Calculated properties

compound; space group; system; lab value; theory; remark; net magnetic moment μ [μB per atom]
orthorhombic RuCoB; Fmmm; keeping the FeCoB lattice; -; GGA-PBE; -; 0.40
Sc2MnFeO6; R3; -; -; GGA-PBE; not the ground state; 0.70
SrMnF4; I4/mcm; -; -; GGA-PBE; -; 0.83
Mn2GaAl2Ge; P4mm; -0.8% biaxial strain in the (001) plane; -; LDA; -; 0.67
Li2FeP2S6; P312; +0.5% biaxial strain in the (0001) plane; -; GGA-PBE; -; 0.36
monoclinic iron oxychloride (FeOCl); P2/c; uniaxial strain ε = -1% along [100]; -; rev-vdW-DF2; -; 0.00
rhombohedral Li2Ni3SbO8; R-3m; ε_biax = +3% in the (0001) plane; -; GGA-PBE; -; 0.21
ZrVN2; P-3m1; -; -; GGA-PBE; -; 0.28
orthorhombic TiVO4; Cmmm; uniaxial strain ε = +1.5% along [001]; -; optB88-vdW; -; 0.17
orthorhombic PtCo3Si4; Amm2; -; -; r²SCAN; -; 0.24
MnNiZn2Te4; Pmm2; +2% biaxial strain in the (001) plane, other dimensions held; -; GGA-PBE; doubtful: the k-mesh, or the interpolation on it, may be too coarse; 0.41
V2Fe8Co13B6; Fm-3m; -; -; GGA-PBE; -; 0.92
Co3Cu2; P-3m1; -; -; r²SCAN; -; 1.03
tetragonal Ba2RuNbO6; P4/mmm; ε_biax = -1.5% in the (110) plane; -; LDA (VWN); -; 0.00
hexagonal CoAg; P-6m2; uniaxial strain ε = -2.4% along [1-100]; -; GGA-PBE; -; 0.86
tetragonal FeMnNiPt; P4/mmm; -; -; GGA-PBEsol; -; 1.75
Mn2AuAl; Pmmm; -1.5% biaxial strain in the (001) plane; -; LDA; -; 1.35
hexagonal Pt4GeV; P-6m2; ε_biax = -2.4% in the (0001) plane; -; LAK; -; 0.29
Fe2Co3Ni3; P-4m2; -; -; GGA-PBE; -; 1.53
tetragonal ZnFeO2; P4/mmm; -; -; GGA-PBE; -; 1.01
monoclinic NiAlF5; C2/m; ε_biax = +1.6% in the (001) plane; -; r²SCAN; -; 0.00
Cd3MnO4; Pm-3m; -; -; r²SCAN; -; 0.00
hexagonal Fe3SSe2; P-6m2; -; -; GGA-PBE; -; 1.13
brunogeierite (GeFe2O4); -; ε_biax = +1.5% in the (111) plane; -; optB86b-vdW; -; 1.14
bcc iron; Im-3m; -; saturation moment per atom = 2.22 μB (magnetization); GGA-PBEsol; -; 2.13
cubic NdFeS3; Pm-3m; -; -; r²SCAN; -; 1.35
T′-phase neodymium cuprate; -; -; -; PBEsol+U+D4; -; 0.83
cubic NiFe; Pm-3m; -; Fe0.5Ni0.5 (alloy, Fm-3m): saturation moment per atom = 1.56 μB (single crystal, 300 K, disordered, volume magnetization); LAK; -; 1.93
FeBi; Cmcm; -; -; GGA-PBE; not the ground state; 0.00
hexagonal Ir3Co3Al2; P-6m2; -; -; LDA; -; 0.22
W3VS7Se; P3m1; -; -; HSE; -; 0.08
orthorhombic Nb2ZrMoO8; Pmm2; -; -; GGA-PBE; -; 0.15